* C3S8 in P-1, No. 2: PET-OMat-S+D3(BJ) (machine-learned potential) volume 19.8 Å³ per atom; vs experimental value: volume = 20.98 Å³/atom (diffraction)
* Mn6Ga2C in Fm-3m, No. 225: r²SCAN (remark: doubtful) volume 12.3 Å³ per atom
* CO in Pnma, at 1 GPa: HSE06+D3 volume 18.4 Å³ per atom
* CoTaMo4 in Cmmm, No. 65: EAM (force field) volume 15.4 Å³ per atom